Pt2Se3Te (P-3m1, #164), under biaxial strain of -1% in the (0001) plane by r2SCAN+D3(BJ) → density of states within about 0.4 eV of the Fermi level 0.276 states/eV per atom, energy relative to the unstrained cell 2.021 meV/atom, mean in-plane stress, positive in tension -1.587 GPa
GaAlN2 (P3m1) by GW (G0W0 from PBE) → computed band gap 4.28 eV
MnSiO4 (Cmmm, #65) by GGA-PBE (remark: not the ground state) → shear modulus (Hill average) 144.0 GPa, Young's modulus (Hill average) 361.7 GPa, largest spin moment on one atom 2.659 μB, Poisson's ratio (Hill average) 0.256, longitudinal speed of sound in a polycrystal 9.728 km/s, transverse speed of sound in a polycrystal 5.572 km/s
Pb3SiO (Pm-3m) by GGA-PBEsol (remark: without LO-TO splitting) → highest zone-center phonon 167 cm-1
FePt3 (P4/mmm, #123), under biaxial strain of +1.2% in the (001) plane by GGA-PBE → magnetic moment 0.00 μB/atom [experiment: unstrained FePt3 (disordered, Fm-3m): saturation moment per atom 1 μB (disordered by plastic deformation, 24.9 at.% Fe)]
Ni3GeSi2 (Pm, #6), uniaxial strain ε = -1% along [001] by SevenNet-0 (machine-learned potential) → volume 12.3 Å³/atom
Na3SbAs2Cl2 (Fmm2), at 4.5 GPa by DFT-LDA (remark: doubtful) → density of states within about 0.2 eV of the Fermi level 0.336 states/eV per atom
CuSe (P4/nmm, #129) by r²SCAN → density of states within about 0.2 eV of the Fermi level 0.674 states/eV per atom, mean Fermi velocity 4.769 10⁵ m/s
MnTe (P6_3/mmc, #194) by PW91 → largest spin moment on one atom 3.736 μB [experiment: ordered moment 5 μB (NiAs type, for Mn)]
WTaO4 (I4_1md, #109) by r²SCAN (remark: doubtful: it includes the strain energy of another functional's geometry) → formation energy -2.45 eV/atom
Si2CGe (P3m1, #156) by LAK → formation energy 0.41 eV/atom
GaCuPCl (R3m, #160), uniaxial strain ε = +1.5% along [0001] by GGA-PBE → volume 21.2 Å³/atom
NaSb (P4/mmm) by GGA-PBEsol → volume 25.1 Å³/atom [experiment: NaSb (P21/c): volume 29.80 Å³/atom (diffraction)]
GaScN2 (R-3m, #166) by DFT-LDA → lowest optical phonon at the zone centre (negative if imaginary) 140.5 cm⁻¹, mean electronic relative permittivity 8.897
altaite (PbTe), +2% [001] uniaxial strain, lateral dimensions fixed by HSE06@PBE → computed smallest direct gap 1.169 eV [experiment: unstrained PbTe (rocksalt, Fm-3m): smallest direct gap 0.32 eV (300 K, direct)]
TaZr2HfO8 (C222, #21) by MACE-MPA-0 (machine-learned potential) (remark: without LO-TO splitting) → highest zone-center phonon 609 cm-1
Pd2CoFeB2 (Fmm2, #42) by PET-OMat-S (machine-learned potential) (remark: without LO-TO splitting) → highest zone-center phonon 440 cm-1
L10 FeNi (P4/mmm, #123) by GGA-PBE → lattice constant a 2.510 Å, lattice constant c 3.582 Å, density 8.426 g/cm³, mean distance to the nearest neighbour 2.510 Å [experiment: a = 2.533, c = 3.582 Å (tetrataenite, X-ray diffraction); FeNi (tetrataenite, P4/mmm): density 8.275 g/cm³ (calculated from cell)]
Ga2AlAs3 (I-4m2) by DFT-LDA → hole mass (harmonic mean over directions) 0.128 m_e, shear modulus (Hill average) 44.82 GPa, Young's modulus (Hill average) 111.8 GPa, Poisson's ratio (Hill average) 0.247, Vickers hardness (empirical estimate) 6.768 GPa
PtNi5 (P-3m1) by GGA-PBEsol → volume 11.4 Å³/atom
Zn3Mg2S5 (R3m, #160) by r²SCAN (remark: doubtful: it includes the strain energy of another functional's geometry) → formation energy -1.25 eV/atom
Cs2Te (Fdd2, #43) by DFT-LDA → energy relative to the P63/mmc structure 63.11 meV/atom
Ir6TiBaSi4 (P6/mmm, #191) by SCAN → computed band gap 0.00 eV
Hf2TiN3 (C2/c) by DFT-LDA (remark: doubtful: it includes the strain energy of another functional's geometry) → energy relative to the Immm order -1.001 meV/atom